Relaxed structures from a DFT study of interstitial Au in AlF3 (R-3c)

They can include metastable forms and reference structures, such as a clean host or a free molecule. Learned potentials proposed many of the starting structures, and made any amorphous part.

A periodic cell (Al38AuF114, charge +2, atomic moments summing to 1 μB), relaxed in r2SCAN:
153
Lattice="0 0 -12.4844 7.326 9.8692 4.1615 12.21 -1.4099 -4.1615" pbc="T T T"
F 12.602 -0.073 -15.59
Al 12.167 1.245 -14.503
F 11.865 2.813 -13.557
F 6.314 0.336 -13.505
F 11.166 0.278 -13.479
F 8.758 1.072 -13.507
F 13.638 1.059 -13.534
F 16.165 5.298 -13.515
Al 4.874 0.007 -12.477
Al 9.721 -0.026 -12.444
Al 12.201 4.229 -12.392
F 3.412 -0.309 -11.473
F 10.759 3.87 -11.452
F 15.675 3.889 -11.455
F 18.078 8.118 -11.475
F 10.754 -1.091 -11.426
F 8.298 -0.32 -11.426
F 5.301 1.415 -11.433
F 10.181 1.4 -11.438
F 3.468 3.169 -11.428
F 8.33 3.156 -11.438
F 13.241 3.166 -11.444
F 5.886 3.899 -11.44
F 12.627 5.658 -11.445
F 15.659 7.393 -11.439
Al 4.92 2.811 -10.371
Al 9.747 2.799 -10.385
Al 14.683 2.817 -10.39
Al 12.206 7.077 -10.388
Al 17.095 7.054 -10.408
F 1.996 0.016 -9.386
F 11.786 -0.012 -9.376
F 3.873 1.755 -9.36
F 13.647 1.758 -9.367
F 11.201 2.477 -9.367
F 4.47 4.235 -9.363
F 9.351 4.229 -9.365
F 14.244 4.234 -9.365
F 6.343 5.96 -9.36
F 11.199 5.982 -9.366
F 16.103 5.978 -9.363
F 8.757 6.728 -9.378
F 13.641 6.708 -9.362
F 11.775 8.47 -9.354
F 16.648 8.452 -9.352
F 6.889 -0.005 -9.338
F 8.757 1.731 -9.349
F 6.337 2.487 -9.343
Al 2.449 1.402 -8.314
Al 7.331 1.405 -8.301
Al 12.211 1.386 -8.346
Al 4.938 5.612 -8.29
Al 9.749 5.659 -8.344
Al 14.677 5.651 -8.337
F 3.447 0.348 -7.272
F 8.334 0.316 -7.28
F 13.235 0.332 -7.302
F 0.999 1.08 -7.299
F 5.897 1.1 -7.256
F 10.783 1.06 -7.29
F 2.861 2.825 -7.289
F 7.781 2.809 -7.262
F 12.625 2.803 -7.284
F 5.904 4.529 -7.271
F 10.761 4.588 -7.278
F 15.677 4.577 -7.278
F 8.337 5.299 -7.287
F 13.238 5.297 -7.282
F 5.323 7.039 -7.271
F 10.188 7.06 -7.294
F 15.058 7.057 -7.276
F 8.295 8.766 -7.325
F 13.19 8.801 -7.258
Al 9.774 -0.028 -6.269
Al 12.2 4.231 -6.335
Al 9.719 8.488 -6.297
Al 4.88 0.045 -6.214
Al 7.335 4.225 -6.242
Al 14.642 8.472 -6.239
F 11.165 8.19 -5.255
F 6.318 -0.332 -5.192
F 11.199 -0.334 -5.215
F 4.454 1.428 -5.179
F 9.348 1.385 -5.215
F 14.257 1.398 -5.243
F 6.344 3.155 -5.185
F 11.212 3.198 -5.166
F 13.659 3.838 -5.206
F 3.899 3.901 -5.199
F 8.775 3.895 -5.197
F 6.919 5.647 -5.213
F 11.859 5.648 -5.171
F 16.679 5.635 -5.213
F 8.771 7.398 -5.223
F 13.631 7.4 -5.191
F 18.554 7.367 -5.222
F 16.078 8.108 -5.204
F 6.333 8.152 -5.227
Al 14.798 2.735 -4.256
Al 4.903 2.833 -4.151
Al 9.697 2.761 -4.191
Al 17.133 7.05 -4.2
Al 7.33 7.078 -4.201
Al 12.156 7.218 -4.226
F 13.216 2.27 -3.209
F 2.9 -0.003 -3.129
F 7.771 0.026 -3.104
F 5.902 1.757 -3.105
F 10.798 1.782 -3.099
F 3.466 2.496 -3.115
F 8.335 2.485 -3.1
F 10.166 4.229 -3.121
Au 12.458 4.229 -3.121
F 14.926 4.233 -3.122
F 5.339 4.251 -3.132
F 8.333 5.989 -3.142
F 10.795 6.677 -3.144
F 15.68 6.702 -3.141
F 5.911 6.753 -3.148
F 17.529 8.438 -3.136
F 7.775 8.468 -3.145
F 12.61 8.534 -3.145
F 13.211 6.194 -3.034
Al 2.458 1.382 -2.113
Al 4.94 5.676 -2.123
Al 9.692 5.689 -2.053
Al 7.336 9.866 -2.097
Al 7.313 1.41 -2.046
Al 14.795 5.734 -1.986
F 1.422 0.343 -1.057
F 3.958 4.58 -1.053
F 6.349 5.321 -1.055
F 11.208 5.259 -1.077
F 8.77 9.539 -1.05
F 3.876 1.083 -1.042
F 6.9 2.829 -1.03
F 8.764 4.566 -1.042
F 13.658 4.631 -1.037
F 9.346 7.071 -1.037
F 14.26 7.076 -1.002
F 11.207 8.797 -1.05
F 16.088 8.797 -1.038
Al 7.32 4.229 0.012
Al 9.775 8.48 0.004
Al 14.664 8.505 0.037
F 7.763 5.638 1.031
F 5.89 7.365 1.019
F 10.786 7.391 1.029
F 8.339 8.127 1.03
F 13.226 8.138 1.056
Al 7.328 7.043 2.061
F 6.867 8.45 3.08
Al 7.299 9.833 4.116

A periodic cell (Al38AuF114, charge -1), relaxed in r2SCAN with forces of up to 0.11 eV/Å left:
153
Lattice="0 0 -12.4844 7.326 9.8692 4.1615 12.21 -1.4099 -4.1615" pbc="T T T"
F 12.698 -0.009 -15.645
Al 12.274 1.377 -14.59
Au 9.108 1.733 -13.84
F 11.412 0.237 -13.483
F 13.723 1.096 -13.544
F 11.815 2.785 -13.539
F 6.704 0.232 -12.905
Al 4.904 -0.017 -12.522
Al 12.204 4.2 -12.489
Al 9.837 -0.018 -12.422
F 13.229 3.146 -11.46
F 10.771 3.831 -11.462
F 10.84 -1.134 -11.431
F 3.495 -0.395 -11.389
F 5.25 1.413 -11.416
F 8.31 3.161 -11.417
F 5.875 3.929 -11.389
F 15.669 3.903 -11.433
F 12.603 5.59 -11.43
F 15.679 7.387 -11.437
F 18.126 8.124 -11.422
F 8.451 -0.394 -11.315
F 10.346 1.328 -11.249
Al 4.866 2.819 -10.397
Al 9.77 2.791 -10.387
Al 14.65 2.829 -10.411
Al 12.203 7.014 -10.387
Al 17.11 7.059 -10.389
F 8.748 1.748 -9.35
F 13.626 1.768 -9.394
F 6.303 2.48 -9.355
F 9.344 4.226 -9.375
F 14.234 4.24 -9.366
F 11.216 5.915 -9.373
F 6.311 5.974 -9.383
F 16.111 5.967 -9.359
F 8.787 6.711 -9.412
F 13.674 6.695 -9.394
F 2.026 -0.002 -9.348
F 6.902 -0.001 -9.329
F 11.815 0.003 -9.339
F 3.89 1.743 -9.335
F 11.193 2.529 -9.288
F 4.436 4.228 -9.344
F 16.706 8.431 -9.317
F 11.783 8.331 -9.244
Al 2.455 1.409 -8.314
Al 7.317 1.42 -8.316
Al 12.228 1.432 -8.314
Al 9.775 5.641 -8.345
Al 4.884 5.652 -8.332
Al 14.67 5.658 -8.33
Al 7.321 9.853 -8.33
F 8.305 5.359 -7.368
F 3.459 0.34 -7.263
F 8.345 0.368 -7.269
F 13.297 0.394 -7.32
F 1.039 1.076 -7.257
F 5.902 1.077 -7.258
F 10.824 1.061 -7.252
F 2.882 2.824 -7.271
F 7.754 2.85 -7.318
F 12.683 2.859 -7.303
F 5.913 4.613 -7.323
F 10.791 4.585 -7.298
F 15.657 4.596 -7.273
F 13.224 5.344 -7.306
F 10.187 7.031 -7.282
F 5.31 7.065 -7.289
F 15.076 7.055 -7.277
F 8.362 8.801 -7.298
F 13.14 8.715 -7.139
Al 7.36 4.281 -6.293
Al 12.244 4.271 -6.27
Al 0.033 -0.003 -6.214
Al 4.885 0.01 -6.22
Al 9.759 0.026 -6.216
Al 9.789 8.455 -6.238
Al 14.641 8.457 -6.217
F 8.884 4.003 -5.387
F 14.177 1.49 -5.255
F 11.264 3.178 -5.271
F 6.275 3.268 -5.333
F 6.298 -0.358 -5.187
F 11.154 -0.349 -5.159
F 4.474 1.435 -5.197
F 9.367 1.469 -5.223
F 3.832 3.897 -5.175
F 13.67 3.955 -5.208
F 6.941 5.673 -5.221
F 11.798 5.66 -5.207
F 16.681 5.657 -5.2
F 8.775 7.398 -5.199
F 18.542 7.402 -5.164
F 6.344 8.124 -5.2
F 11.199 8.106 -5.166
F 16.071 8.106 -5.151
F 13.678 7.362 -5.134
Al 14.663 2.843 -4.18
Al 4.926 2.873 -4.197
Al 9.826 2.928 -4.248
Al 7.349 7.062 -4.156
Al 12.216 7.055 -4.139
Al 17.096 7.06 -4.14
F 6.189 1.993 -3.376
F 10.931 1.807 -3.255
F 8.408 2.885 -3.294
F 5.294 4.307 -3.172
F 10.349 4.326 -3.183
F 2.84 -0.01 -3.07
F 13.272 2.505 -3.108
F 15.091 4.251 -3.131
F 8.359 5.981 -3.132
F 13.205 5.969 -3.095
F 5.91 6.743 -3.118
F 15.663 6.707 -3.102
F 10.791 6.755 -3.079
F 7.795 8.449 -3.092
F 12.637 8.468 -3.098
F 17.499 8.465 -3.082
F 7.583 -0.075 -3.041
F 3.596 2.426 -3.033
Al 9.774 5.636 -2.087
Al 14.65 5.633 -2.081
Al 4.892 5.667 -2.086
F 5.235 0.424 -2.017
Al 2.453 1.424 -2.041
Al 6.833 1.172 -1.942
F 1.316 0.343 -1.134
F 3.884 4.587 -1.053
F 8.708 4.558 -1.074
F 6.564 2.813 -1.01
F 13.638 4.565 -1.038
F 6.308 5.319 -1.042
F 11.176 5.269 -1.015
F 16.078 5.301 -1.036
F 9.363 7.039 -1.02
F 14.244 7.041 -1.045
F 11.2 8.813 -1.007
F 16.054 8.851 -1.003
F 8.782 9.532 -1.018
F 3.567 1.108 -0.704
Al 7.268 4.18 -0.017
Al 14.628 8.438 0.017
Al 9.775 8.458 0.031
F 3.45 3.195 1.041
F 7.732 5.623 1.013
F 5.886 7.387 1.047
F 13.191 8.005 1.003
F 8.317 8.113 1.027
F 10.762 7.38 1.079
Al 7.328 7.03 2.064
F 6.892 8.426 3.135

A periodic cell (Al16AuF48, charge -1), relaxed in r2SCAN with forces of up to 0.15 eV/Å left:
65
Lattice="-4.884 -8.4593 0 -9.768 0 0 -4.884 -2.8198 -8.323" pbc="T T T"
Al -17.064 -7.062 -8.287
Al -12.186 -7.063 -8.282
Al -14.603 -2.833 -8.304
Al -9.776 -2.841 -8.301
F -13.39 -3.821 -7.52
F -14.237 -9.866 -7.297
F -16.089 -8.167 -7.262
F -13.655 -7.422 -7.267
F -8.728 -7.412 -7.256
F -11.735 -5.619 -7.309
F -8.642 -3.858 -7.328
F -9.325 -9.885 -7.232
F -11.159 -8.109 -7.219
F -6.877 -5.681 -7.217
F -11.089 -3.214 -7.17
F -6.149 -3.278 -7.138
Al -14.676 -8.491 -6.21
Al -9.705 -8.487 -6.197
Al -7.319 -4.262 -6.186
Al -12.237 -4.244 -6.175
F -13.88 -4.671 -5.542
F -8.458 -5.272 -5.267
F -15.648 -9.573 -5.161
F -10.764 -9.523 -5.152
F -13.288 -9.017 -5.201
F -8.279 -8.829 -5.161
F -15.214 -7.114 -5.165
F -12.575 -2.767 -5.184
F -7.738 -2.836 -5.176
F -9.964 -7.084 -5.132
F -10.733 -4.44 -5.081
F -6.207 -4.682 -4.909
Au -12.404 -6.634 -4.831
Al -14.627 -5.679 -4.133
Al -9.741 -5.596 -4.08
Al -7.304 -1.468 -4.105
Al -12.171 -1.427 -4.1
F -8.67 -6.698 -3.123
F -9.216 -4.185 -3.078
F -4.415 -4.243 -3.077
F -11.173 -2.517 -3.066
F -6.285 -2.543 -3.094
F -3.847 -1.761 -3.068
F -11.756 -8.583 -2.984
F -6.862 -8.494 -3.048
F -6.339 -5.984 -3.014
F -8.73 -1.755 -3.047
F -13.956 -6.719 -2.705
F -10.908 -5.892 -2.744
Al -12.238 -7.021 -2.101
Al -7.31 -7.057 -2.031
Al -4.855 -2.86 -2.045
Al -9.733 -2.827 -2.027
F -8.384 -8.118 -1.061
F -13.228 -8.092 -1.032
F -10.852 -7.471 -0.953
F -7.75 -5.657 -0.963
F -12.603 -5.618 -0.996
F -10.732 -3.88 -0.974
F -5.867 -3.94 -1.01
F -8.305 -3.168 -0.989
F -3.42 -3.16 -0.994
F -5.288 -1.464 -0.998
F -10.192 -1.414 -1.018
F -5.976 -7.436 -0.886

A periodic cell (Al16AuF48, charge +1), relaxed in r2SCAN:
65
Lattice="-4.884 -8.4593 0 -9.768 0 0 -4.884 -2.8198 -8.323" pbc="T T T"
Al -12.112 -7.039 -8.272
Al -7.404 -7.037 -8.276
Al -14.633 -2.858 -8.284
Al -9.756 -2.941 -8.294
F -13.275 -3.754 -7.569
F -8.402 -3.781 -7.543
F -14.217 -9.912 -7.274
F -9.308 -9.868 -7.315
F -16.086 -8.126 -7.259
F -8.798 -7.41 -7.267
F -11.189 -8.164 -7.234
F -13.586 -7.429 -7.238
F -11.73 -5.682 -7.215
F -6.893 -5.715 -7.186
F -10.854 -3.366 -6.979
F -5.952 -3.378 -6.975
Al -14.634 -8.493 -6.171
Al -9.754 -8.517 -6.214
Al -7.3 -4.257 -6.215
Al -12.21 -4.249 -6.227
F -13.546 -5.166 -5.489
F -8.642 -5.167 -5.461
F -12.666 -2.813 -5.253
F -15.647 -9.584 -5.199
F -10.737 -9.598 -5.179
F -13.186 -8.82 -5.18
F -8.302 -8.804 -5.195
F -15.092 -7.107 -5.158
F -7.767 -2.815 -5.247
F -10.184 -7.131 -5.149
F -11.099 -4.759 -4.931
F -6.221 -4.759 -4.891
Al -14.641 -5.66 -4.171
Al -9.763 -5.677 -4.208
Al -12.215 -1.456 -4.176
Al -7.299 -1.461 -4.164
F -13.335 -6.602 -3.415
F -8.44 -6.556 -3.324
F -9.377 -4.226 -3.152
F -4.417 -4.238 -3.157
F -11.771 -8.558 -3.067
F -6.862 -8.553 -3.094
F -6.325 -2.555 -3.12
F -11.198 -2.515 -3.148
F -8.746 -1.763 -3.127
F -3.88 -1.766 -3.124
F -10.972 -6.228 -2.97
F -5.946 -6.217 -2.859
Al -12.28 -7.133 -2.107
Al -7.236 -7.148 -2.1
Al -4.875 -2.855 -2.102
Al -9.761 -2.776 -2.105
F -13.588 -7.973 -1.314
F -8.619 -8.016 -1.283
F -7.497 -5.654 -1.058
F -12.59 -5.636 -1.08
Au -9.759 -5.713 -0.993
F -5.84 -3.909 -1.016
F -10.893 -3.731 -1.032
F -8.344 -3.246 -1.028
F -3.477 -3.162 -1.015
F -10.166 -1.452 -0.993
F -5.32 -1.494 -1.002
F -11.152 -7.703 -0.779
F -6.212 -7.646 -0.743

A periodic cell (Al38AuF114, charge +1), relaxed in r2SCAN:
153
Lattice="0 0 -12.4844 7.326 9.8692 4.1615 12.21 -1.4099 -4.1615" pbc="T T T"
F 12.646 -0.042 -15.615
Al 12.304 1.353 -14.603
F 6.243 0.332 -13.547
F 11.174 0.387 -13.526
F 8.63 0.84 -13.53
F 13.684 1.005 -13.548
F 12.051 2.817 -13.526
Al 9.775 -0.112 -12.451
Al 4.85 -0.001 -12.46
Al 12.302 4.286 -12.448
F 15.662 3.892 -11.453
F 15.662 7.384 -11.457
F 10.808 -1.105 -11.435
F 8.347 -0.375 -11.424
F 3.434 -0.325 -11.422
F 5.308 1.408 -11.44
F 10.136 1.373 -11.428
F 3.444 3.144 -11.445
F 8.334 3.22 -11.428
F 13.245 3.181 -11.423
F 5.852 3.877 -11.435
F 10.836 3.856 -11.425
F 12.643 5.678 -11.432
F 18.104 8.111 -11.447
Al 4.858 2.795 -10.384
Al 14.667 2.82 -10.397
Al 17.095 7.014 -10.432
Al 12.203 7.081 -10.383
Al 9.769 2.817 -10.344
F 6.904 -0.008 -9.363
F 11.793 -0.005 -9.367
F 8.741 1.754 -9.361
F 13.649 1.751 -9.361
F 6.31 2.475 -9.366
F 11.202 2.46 -9.358
F 4.44 4.214 -9.363
F 9.359 4.239 -9.359
F 14.223 4.236 -9.372
F 6.314 5.965 -9.372
F 11.201 5.983 -9.365
F 16.077 5.96 -9.388
F 8.754 6.713 -9.361
F 13.64 6.735 -9.361
F 2.014 -0.029 -9.338
F 3.884 1.71 -9.345
F 16.701 8.394 -9.349
F 11.752 8.468 -9.347
Al 2.458 1.377 -8.299
Al 7.31 1.401 -8.316
Al 12.225 1.397 -8.315
Al 4.88 5.628 -8.34
Al 14.646 5.646 -8.339
Al 9.771 5.655 -8.314
Al 7.323 9.84 -8.339
F 3.445 0.311 -7.259
F 8.339 0.338 -7.288
F 13.224 0.325 -7.285
F 1.007 1.072 -7.28
F 5.882 1.071 -7.284
F 10.786 1.061 -7.283
F 2.861 2.813 -7.282
F 7.74 2.815 -7.284
F 12.631 2.817 -7.284
F 5.885 4.557 -7.295
F 10.78 4.573 -7.283
F 15.651 4.567 -7.306
F 8.336 5.296 -7.285
F 13.221 5.307 -7.293
F 5.316 7.034 -7.304
F 15.078 7.046 -7.293
F 10.2 7.054 -7.281
F 8.335 8.782 -7.291
F 13.219 8.803 -7.284
Al 9.775 -0.02 -6.258
Al 7.309 4.231 -6.256
Al 12.223 4.24 -6.256
Al 4.891 -0.003 -6.236
Al 14.648 8.444 -6.237
Al 9.763 8.452 -6.236
F 6.325 -0.335 -5.211
F 11.198 -0.349 -5.198
F 4.457 1.419 -5.211
F 9.361 1.397 -5.213
F 14.219 1.412 -5.211
F 6.31 3.161 -5.202
F 11.205 3.175 -5.209
F 3.881 3.913 -5.207
F 8.743 3.88 -5.212
F 13.643 3.893 -5.208
F 6.899 5.636 -5.209
F 11.793 5.641 -5.201
F 16.656 5.649 -5.223
F 8.756 7.378 -5.214
F 13.659 7.372 -5.208
F 18.55 7.375 -5.201
F 6.318 8.111 -5.223
F 11.211 8.118 -5.209
F 16.097 8.12 -5.212
Al 4.863 2.834 -4.178
Al 9.769 2.817 -4.226
Al 14.666 2.82 -4.182
Al 17.105 7.047 -4.178
Al 7.316 7.06 -4.183
Al 12.236 7.058 -4.178
F 7.717 -0.015 -3.151
F 13.245 2.453 -3.151
F 8.348 6.013 -3.155
F 2.889 0.008 -3.1
F 5.856 1.755 -3.133
F 10.836 1.778 -3.141
F 8.337 2.41 -3.143
F 3.442 2.49 -3.127
F 5.304 4.231 -3.124
F 15.076 4.224 -3.129
F 10.136 4.261 -3.142
F 13.228 5.977 -3.128
F 5.897 6.71 -3.128
F 10.809 6.738 -3.127
F 15.67 6.72 -3.142
F 7.762 8.459 -3.126
F 12.647 8.463 -3.127
F 17.529 8.452 -3.133
Al 2.44 1.415 -2.075
Al 7.234 1.353 -2.12
Al 4.856 5.652 -2.107
Al 9.769 5.745 -2.119
Al 14.68 5.654 -2.108
Al 7.358 9.856 -2.062
F 1.425 0.328 -1.05
F 3.865 4.564 -1.064
F 16.102 5.304 -1.063
F 9.378 7.114 -1.062
F 14.232 7.055 -1.065
F 16.087 8.793 -1.05
F 3.854 1.087 -1.015
F 6.963 2.815 -1.042
Au 9.769 2.821 -1.043
F 13.68 4.626 -1.024
F 8.624 4.791 -1.048
F 11.167 5.246 -1.039
F 6.245 5.304 -1.022
F 11.226 8.805 -1.014
F 8.785 9.556 -1.024
Al 7.23 4.277 0.034
Al 14.647 8.442 -0.022
Al 9.786 8.488 0.024
F 5.894 7.384 1.03
F 10.776 7.388 1.046
F 8.341 8.12 1.04
F 13.215 8.126 1.038
F 7.718 5.645 1.061
Al 7.319 7.059 2.087
F 6.881 8.45 3.115

A periodic cell (Al16AuF48, charge +3, net moment 2 μB), relaxed in HSE06 with forces of up to 0.42 eV/Å left:
65
Lattice="-4.884 -8.4593 0 -9.768 0 0 -4.884 -2.8198 -8.323" pbc="T T T"
Al -14.71 -11.254 -8.318
Al -19.486 -11.241 -8.318
Al -17.087 -7.112 -8.318
Al -12.211 -7.049 -8.304
F -9.311 -9.86 -7.294
F -16.095 -8.157 -7.295
F -11.179 -8.121 -7.321
F -13.657 -7.408 -7.324
F -6.814 -5.67 -7.309
F -11.799 -5.62 -7.32
F -8.831 -3.955 -7.309
F -11.228 -3.134 -7.297
F -6.337 -3.067 -7.311
F -14.211 -9.908 -7.232
F -8.736 -7.354 -7.236
F -13.686 -3.889 -7.234
Al -7.327 -4.23 -6.551
Al -14.679 -8.455 -6.276
Al -9.759 -8.484 -6.275
Al -12.194 -4.209 -6.275
F -10.837 -9.555 -5.224
F -15.659 -9.477 -5.181
F -8.382 -8.822 -5.182
F -13.242 -8.7 -5.203
F -10.263 -7.116 -5.204
F -15.066 -6.985 -5.226
F -13.124 -5.327 -5.2
F -8.291 -5.343 -5.215
F -10.727 -4.606 -5.224
F -5.881 -4.507 -5.214
F -12.588 -2.846 -5.184
F -7.807 -2.839 -5.213
Al -17.094 -9.869 -4.181
Al -12.237 -9.633 -4.164
Al -9.96 -5.781 -4.164
Al -14.435 -5.735 -4.163
Au -7.326 -4.229 -3.724
F -11.707 -8.407 -3.069
F -6.945 -8.445 -3.115
F -13.638 -6.809 -3.07
F -8.761 -6.655 -3.139
F -6.292 -5.977 -3.117
F -11.288 -5.935 -3.07
F -9.359 -4.255 -3.114
F -4.51 -4.26 -3.137
F -11.168 -2.454 -3.116
F -6.331 -2.458 -3.112
F -8.71 -1.776 -3.14
F -3.869 -1.791 -3.118
Al -7.365 -7.15 -1.996
Al -12.21 -7.049 -1.981
Al -4.775 -2.803 -1.995
Al -9.837 -2.735 -1.996
F -5.869 -7.383 -1.062
F -7.722 -5.629 -1.109
F -10.786 -3.914 -1.061
F -5.913 -3.871 -1.105
F -8.341 -3.184 -1.108
F -5.322 -1.389 -1.062
F -13.169 -8.178 -1.013
F -8.357 -8.159 -0.988
F -10.752 -7.315 -1.015
F -12.709 -5.652 -1.016
F -3.404 -3.156 -0.99
F -10.214 -1.369 -0.992

A periodic cell (Al16AuF48, charge +2, net moment 1 μB), relaxed in HSE06:
65
Lattice="-4.884 -8.4593 0 -9.768 0 0 -4.884 -2.8198 -8.323" pbc="T T T"
Al -19.515 -11.271 -8.321
Al -14.693 -11.258 -8.292
Al -17.079 -7.074 -8.313
Al -12.222 -7.053 -8.258
F -14.209 -9.871 -7.29
F -9.348 -9.871 -7.291
F -16.112 -8.168 -7.306
F -11.199 -8.118 -7.29
F -13.682 -7.397 -7.337
F -8.763 -7.381 -7.301
F -6.906 -5.658 -7.275
F -11.791 -5.624 -7.307
F -13.649 -3.901 -7.285
F -8.798 -3.886 -7.253
F -6.316 -3.163 -7.297
F -11.23 -3.114 -7.284
Al -14.693 -8.479 -6.295
Al -9.747 -8.468 -6.265
Al -12.196 -4.205 -6.273
Al -7.339 -4.226 -6.328
F -13.248 -8.729 -5.262
F -15.071 -7.054 -5.271
F -15.656 -9.535 -5.21
F -10.79 -9.501 -5.206
F -8.334 -8.806 -5.212
F -10.187 -7.063 -5.224
F -13.152 -5.315 -5.219
F -8.324 -5.262 -5.169
F -10.764 -4.569 -5.233
F -5.88 -4.614 -5.217
F -12.65 -2.842 -5.206
F -7.676 -2.805 -5.184
Al -14.534 -5.721 -4.267
Al -12.262 -9.713 -4.234
Al -9.835 -5.685 -4.199
Al -12.21 -1.435 -4.208
F -11.823 -8.383 -3.161
F -6.348 -6.187 -3.228
F -8.762 -1.769 -3.163
F -3.89 -1.773 -3.152
F -6.941 -8.539 -3.099
F -13.656 -6.692 -3.115
F -8.759 -6.689 -3.102
F -11.218 -5.954 -3.125
F -9.363 -4.23 -3.131
Au -7.076 -4.228 -3.133
F -4.627 -4.232 -3.128
F -11.219 -2.506 -3.139
F -6.351 -2.277 -3.038
Al -12.209 -7.024 -2.055
Al -9.835 -2.772 -2.064
Al -7.376 -7.205 -2.03
Al -4.765 -2.739 -1.995
F -10.771 -7.377 -1.051
F -5.905 -7.417 -1.056
F -7.672 -5.652 -1.083
F -12.651 -5.613 -1.062
F -8.323 -3.196 -1.095
F -8.363 -8.184 -0.999
F -13.217 -8.11 -1.048
F -10.764 -3.888 -1.03
F -5.878 -3.841 -1.042
F -3.384 -3.141 -1.04
F -10.187 -1.394 -1.041
F -5.302 -1.4 -1

A periodic cell (Al16AuF48, charge +1), relaxed in HSE06:
65
Lattice="-4.884 -8.4593 0 -9.768 0 0 -4.884 -2.8198 -8.323" pbc="T T T"
Al -19.521 -11.271 -8.314
Al -14.667 -11.269 -8.314
Al -17.095 -7.067 -8.313
Al -12.21 -7.049 -8.286
F -14.22 -9.87 -7.292
F -9.322 -9.869 -7.292
F -16.097 -8.143 -7.294
F -11.184 -8.116 -7.306
F -13.649 -7.406 -7.309
F -8.765 -7.381 -7.294
F -6.916 -5.654 -7.278
F -11.8 -5.628 -7.305
F -13.647 -3.898 -7.295
F -8.764 -3.875 -7.281
F -6.3 -3.164 -7.28
F -11.213 -3.138 -7.294
Al -14.667 -8.469 -6.273
Al -9.753 -8.467 -6.272
Al -12.212 -4.211 -6.273
Al -7.327 -4.23 -6.3
F -10.789 -9.507 -5.251
F -15.049 -7.049 -5.254
F -10.793 -4.589 -5.251
F -15.656 -9.53 -5.213
F -13.236 -8.77 -5.224
F -8.338 -8.792 -5.213
F -10.207 -7.076 -5.224
F -13.189 -5.297 -5.223
F -8.387 -5.274 -5.226
F -5.892 -4.623 -5.224
F -12.636 -2.822 -5.216
F -7.703 -2.788 -5.227
Al -17.094 -9.869 -4.201
Al -12.212 -9.773 -4.208
Al -14.569 -5.687 -4.208
Al -9.851 -5.688 -4.208
F -6.92 -8.499 -3.12
F -11.805 -8.424 -3.139
F -13.602 -6.715 -3.142
F -8.732 -6.665 -3.132
F -6.196 -6.19 -3.133
F -11.224 -6.012 -3.142
F -9.588 -4.231 -3.129
Au -7.326 -4.23 -3.131
F -4.516 -4.231 -3.13
F -11.224 -2.45 -3.124
F -6.196 -2.272 -3.132
F -8.733 -1.796 -3.133
F -3.835 -1.746 -3.123
Al -7.327 -7.146 -2.056
Al -12.21 -7.049 -2.062
Al -9.851 -2.771 -2.056
Al -4.8 -2.772 -2.055
F -12.636 -5.634 -1.051
F -13.222 -8.124 -1.048
F -8.353 -8.146 -1.04
F -10.773 -7.387 -1.049
F -5.906 -7.409 -1.01
F -7.702 -5.669 -1.039
F -10.791 -3.868 -1.01
F -5.89 -3.834 -1.036
F -8.385 -3.183 -1.038
F -3.42 -3.158 -1.038
F -10.205 -1.38 -1.042
F -5.283 -1.407 -1.013

A periodic cell (Al16AuF48, net moment 1 μB), relaxed in HSE06:
65
Lattice="-4.884 -8.4593 0 -9.768 0 0 -4.884 -2.8198 -8.323" pbc="T T T"
Al -19.528 -11.274 -8.319
Al -14.661 -11.275 -8.32
Al -17.094 -7.058 -8.32
Al -12.21 -7.05 -8.312
F -14.242 -9.871 -7.292
F -9.329 -9.87 -7.292
F -16.094 -8.135 -7.293
F -11.188 -8.105 -7.289
F -13.637 -7.411 -7.293
F -8.754 -7.399 -7.294
F -11.813 -5.637 -7.289
F -6.925 -5.644 -7.295
F -13.637 -3.881 -7.293
F -8.751 -3.869 -7.296
F -6.302 -3.176 -7.296
F -11.21 -3.144 -7.294
Al -14.661 -8.464 -6.267
Al -9.761 -8.464 -6.266
Al -12.209 -4.22 -6.266
Al -7.326 -4.23 -6.274
F -10.801 -9.501 -5.265
F -15.035 -7.041 -5.268
F -8.415 -5.323 -5.313
F -10.79 -4.602 -5.267
F -5.833 -4.627 -5.313
F -7.728 -2.738 -5.313
F -15.666 -9.515 -5.21
F -13.239 -8.775 -5.219
F -8.344 -8.807 -5.211
F -10.2 -7.076 -5.219
F -13.19 -5.292 -5.215
F -12.617 -2.821 -5.213
Al -17.095 -9.869 -4.181
Al -12.218 -9.812 -4.199
Al -14.599 -5.661 -4.199
Al -9.814 -5.674 -4.199
F -11.837 -8.413 -3.16
F -13.58 -6.693 -3.161
F -11.217 -6.043 -3.162
F -6.952 -8.507 -3.101
F -8.763 -6.717 -3.133
F -6.13 -6.307 -3.135
F -9.721 -4.229 -3.132
Au -7.327 -4.23 -3.132
F -4.456 -4.231 -3.13
F -11.217 -2.416 -3.102
F -6.132 -2.156 -3.129
F -3.813 -1.768 -3.104
F -8.764 -1.743 -3.133
Al -7.334 -7.107 -2.065
Al -12.21 -7.049 -2.082
Al -9.814 -2.784 -2.064
Al -4.832 -2.798 -2.064
F -13.229 -8.108 -1.051
F -10.783 -7.401 -1.052
F -12.619 -5.635 -1.053
F -8.356 -8.142 -1.045
F -5.918 -7.418 -0.997
F -7.728 -5.722 -0.95
F -10.79 -3.853 -0.996
F -3.422 -3.163 -1.046
F -8.416 -3.135 -0.95
F -10.2 -1.381 -1.046
F -5.27 -1.416 -0.998
F -5.834 -3.832 -0.95
